Computed values

ScTlZnO<sub>4</sub> (R3m)
functional: SevenNet-l3i5+D3(BJ) (machine-learned potential)
shear modulus (Hill average): 41.23 GPa
Young's modulus (Hill average): 112.2 GPa
elastic constant C11: 205.9 GPa
elastic constant C12: 131.9 GPa
elastic constant C13: 88.54 GPa
elastic constant C33: 191.4 GPa

CoPS<sub>4</sub>, ultrathin sheet
functional: PET-OMat-S (machine-learned potential)
formation energy: -0.29 eV/atom

tantalum(IV) telluride, ultrathin sheet
functional: PBEsol
mean distance to the nearest neighbour: 2.777 Å
height between the outermost atoms: 3.676 Å
lattice constant a: 3.605 Å
mean distance from the Ta site to its 6 nearest neighbours: 2.777 Å

YScAl2O6 (P21/c)
functional: PBEsol
lowest optical phonon at the zone centre (negative if imaginary): -106.5 cm⁻¹

cubic aluminium nitride (F-43m)
functional: PBE+D3(BJ)
remark: doubtful: it includes the strain energy of another functional's geometry
energy relative to the wurtzite structure: 20.93 meV/atom

AlGaInP<sub>3</sub> (P3m1)
functional: PBE+D3
hole mass (harmonic mean over directions): 0.295 m_e

Pd<sub>3</sub>FeB<sub>4</sub> (Cm)
functional: PBEsol
volume: 10.0 Å³/atom

KAgCl2 (P-3m1)
functional: SCAN
hole mass (harmonic mean over directions): 1.581 m_e

Nb<sub>2</sub>TaC<sub>3</sub> (Immm)
functional: PBE
density of states within about 0.2 eV of the Fermi level: 0.339 states/eV per atom

ordered In<sub>0.25</sub>Ga<sub>0.75</sub>N (P3m1), -2.4% uniaxial deformation along [0001]
functional: PBE
calculated smallest direct gap: 0.560 eV
lab value: In0.25Ga0.75N (alloy, wurtzite, P63mc): band gap 2.71 eV (film, spectroscopic ellipsometry)

Ti<sub>3</sub>Se<sub>4</sub>Te<sub>2</sub> (P-3m1), constrained to the Ti<sub>3</sub>S<sub>4</sub>Te<sub>2</sub> lattice
functional: LDA
density of states within about 0.2 eV of the Fermi level: 0.458 states/eV per atom

OsSr<sub>2</sub>NaS<sub>6</sub> (Fm-3m), under 3 GPa pressure
functional: PBEsol
density of states within about 0.2 eV of the Fermi level: 0.804 states/eV per atom

LaLiSb<sub>2</sub> (P4/nmm), -2.25% isotropic strain within the (001) plane
functional: WC
remark: doubtful
density of states within about 0.2 eV of the Fermi level: 0.147 states/eV per atom

AlY<sub>3</sub>O<sub>6</sub> (R3)
functional: mBJ
electron effective mass: 1.96 m_e

AlGaNP (P3m1), +1.6% equibiaxial strain in (0001), other strain components zero
functional: PBE
remark: without LO-TO splitting
highest zone-center phonon: 670 cm-1

WNbO<sub>4</sub> (Cmmm), -1.6% isotropic strain within the (100) plane
functional: PET-MAD-S 1.6 (machine-learned potential)
volume: 11.1 Å³/atom

ZnPb<sub>2</sub>Te<sub>3</sub> (P-3m1)
functional: SevenNet-0 (machine-learned potential)
remark: without LO-TO splitting
highest zone-center phonon: 121 cm-1

ZrHfSi<sub>2</sub>S<sub>8</sub> (P422)
functional: PET-MAD-S 1.6 (machine-learned potential)
lowest optical phonon at the zone centre (negative if imaginary): 87.51 cm⁻¹

zinc-blende GaN (F-43m)
functional: LDA
formation energy: -0.98 eV/atom
lab value: GaN (P63mc): formation enthalpy -37.7 kcal/mol (N2 equilibrium pressure)

SnHf<sub>3</sub>O<sub>8</sub> (C222)
functional: r²SCAN
volume: 13.8 Å³/atom

NbNaN<sub>2</sub> (R-3m), +1% isotropic strain within the (0001) plane
functional: PET-MAD-S 1.6 (machine-learned potential)
volume: 12.1 Å³/atom

VCr<sub>2</sub>MnO<sub>8</sub> (C2/m)
functional: PBE+U
volume: 12.3 Å³/atom

Al<sub>4</sub>SnCdO<sub>8</sub> (C2/m)
functional: PBEsol
density: 4.990 g/cm³
mean distance to the nearest neighbour: 1.906 Å
lattice constant a: 10.31 Å
lattice constant b: 6.216 Å
lattice constant c: 5.828 Å
β of the conventional cell: 123.6 °

Si2TiO6 (I4/mmm)
functional: PBE
remark: doubtful: it includes the strain energy of another functional's geometry
formation energy: -1.85 eV/atom